Calculated properties

In experiments on Al2O3 (C2/m), the volume is 9.37 Å³/atom (diffraction). According to MS-B86bl, theta-aluminium oxide has an atomic volume of 9.6 Å3/atom.

According to EAM (force field), Mo3Ta2Ti [Cmm2] has a minimum optical phonon frequency ω_min at the Γ point (imaginary modes negative) of 44.68 1/cm.

At the DFT (r2SCAN) level, Hg4Be2TeSe5 [Cm] (-1.5% (001) biaxial strain) shows a minimum optical phonon frequency ω_min at the Γ point (imaginary modes negative) of 24.33 1/cm.

According to DFT (r2SCAN), GaKSiS4 [I-4] has a mh* (harmonic average over directions) of 1.756 mₑ.

At the r2SCAN+rVV10 level, PtAl2BaSi [I4mm] shows an atomic volume of 20.8 Å3/atom.

At the DFT (PBEsol) level, CuGeBiTe [R3m] (remark: without LO-TO splitting) shows a highest-frequency Γ mode without LO–TO splitting of 220 1/cm.

According to evGW0@r2SCAN, ScAl3O6 [R-3] has a calculated lowest direct bandgap of 7.124 eV.

At the DFT-LDA level, ZnCs2F5 [P4/mmm] shows an atomic volume of 18.9 Å3/atom.

According to PET-OMat-S (machine-learned potential), ZnSnAsSb [R3m] has a minimum optical phonon frequency ω_min at the Γ point (imaginary modes negative) of 30.14 1/cm, a direction-averaged lattice contribution to the thermal conductivity at 300 K of 6.152 W/(m·K), a κL perpendicular to c at 300 K of 7.672 W/(m·K), a lattice thermal conductivity κL along c at 300 K of 3.114 W/(m·K) and a κl,avg (300 K, no isotope scattering) of 6.272 W/(m·K).

At the DFT (PBEsol) level, CdZr5 [P4/mmm] shows a second-order elastic constant C33 of 132.1 GPa, a second-order elastic constant C44 of 49.46 GPa, a Drude ħω_p (rms average over x, y and z) of 3.986 eV, a Drude plasma frequency for light polarized in the basal plane of 4.284 eV, an orientationally averaged ρλ figure of merit of 12.33 10⁻¹⁶ Ω m² and a (ρλ)_ab of 10.31 10⁻¹⁶ Ω m².

According to MACE-MPA-0 (machine-learned potential), Si5C [P3m1] (-0.8% (0001) biaxial strain) has a minimum optical phonon frequency ω_min at the Γ point (imaginary modes negative) of 95.99 1/cm.

Measurements on unstrained BP (F-43m) find a volume of 11.77 Å³/atom (diffraction). At the PET-OMat-S+D3(BJ) (machine-learned potential) level, wurtzite boron monophosphide (+3% uniaxial deformation along [11-20]) shows an atomic volume of 11.7 Å3/atom.

At the DFT (r2SCAN) level, Sc2GeN [P63/mmc] shows a resistivity ρ at 300 K of 39.9 uOhm cm.

In the lab, BeO (P63mc) shows a band gap of 10.6 eV. According to HISS+SOC, wurtzite beryllia [P63mc] has a calculated lowest direct bandgap of 10.99 eV.

According to SevenNet-l3i5 (machine-learned potential), InSeO3F [P21/m] (remark: doubtful: the cell is unstable against strain in DFT) has an incompressibility of 70 GPa.

According to hybrid DFT (HSE06), Rb2BiSbO4 [C2] (+3% uniaxial strain along [100]) has a calculated lowest direct bandgap of 2.990 eV.

At the rMS-RPBEl level, Ti3TaSi4 [Pm] shows an atomic volume of 14.9 Å3/atom.

At the DFT (r2SCAN) level, In2ScYN4 [P4/mmm] (+3.6% (001) biaxial strain, out-of-plane dimension fixed) shows a calculated bandgap of 0.00 eV.

At the r2SCAN+rVV10+SOC level, SnHf2Se5Te [Cm] shows an atomic volume of 27.1 Å3/atom.

According to PET-OMAD-S (machine-learned potential), Sc6LiCd2Ga3 [Immm] has a Hill shear modulus of 37.19 GPa, a modulus of elasticity (Hill average) of 94.74 GPa, a highest phonon frequency at q = 0 for the cell used in the calculation of 358.1 1/cm, an E_mix (ref. Sc2CdGa and Sc2LiGa, both Fm-3m) of -5.550 meV/atom, a ν_VRH of 0.274 and a speed of sound (longitudinal, polycrystalline) of 4.838 km s⁻¹.

Experimentally, SnO2 (P42/mnm) has a volume of 11.92 Å³/atom (diffraction). According to DFT (r2SCAN), stannic oxide [Fddd] has an atomic volume of 13.7 Å3/atom.

At the DFT (PBEsol) level, AlZn2LiSe4 [I-4] shows a minimum optical phonon frequency ω_min at the Γ point (imaginary modes negative) of 70.48 1/cm, an ε∞ (isotropic average) of 6.193, an isotropically averaged refractive index n(λ → ∞) of 2.489 and a birefringence Δn (ne − no) of -0.005.

According to PET-OMat-S (machine-learned potential), PdRuAs [F-43m] has a minimum optical phonon frequency ω_min at the Γ point (imaginary modes negative) of 200.1 1/cm.

Experiment gives CdTe (F-43m) a thermal conductivity of 7.5 W/(m K) (300 K). At the DFT (PBEsol) level, zinc-blende cadmium(II) telluride shows a direction-averaged lattice contribution to the thermal conductivity at 300 K of 6.623 W/(m·K) and a κl,avg (300 K, no isotope scattering) of 6.784 W/(m·K).

At the HSEsol level, In3Al3P5Bi [Cm] shows a calculated bandgap of 1.10 eV.

At the hybrid DFT (HSE06) level, Zn6S5Se [Pmm2] shows a calculated bandgap of 2.91 eV.

At the vdW-DF2 level, CuBaP [I41md] (remark: doubtful: the gap is so narrow that the bands may be crossed or inverted) shows a calculated lowest direct bandgap of 0.223 eV.

According to CHGNet 0.3.0 (machine-learned potential), TiGaSi [Cmcm] (+1.6% uniaxial strain along [010]) has an atomic volume of 15.4 Å3/atom.

At the DFT (PBEsol) level, AgSr2 [I4/mmm] shows a ρph(300 K) in the ab plane of 21.92 uOhm cm, a phonon-limited resistivity along the c axis at 300 K of 19.41 uOhm cm, an electron-phonon coupling strength λ of 0.284 and a mean free path of electrons at 300 K of 9.041 nm.

At the OFR2 level, CuAu3Hf2 [P4mm] shows a formation energy of -0.49 eV per atom.

According to RPA@r2SCAN, RuFeSi2 [P4/mmm] has an E_mix (ref. FeSi and RuSi, both Pm-3m) of 52.28 meV/atom.

According to DFT (r2SCAN), MgNaP [R-3m] has an atomic volume of 21.3 Å3/atom.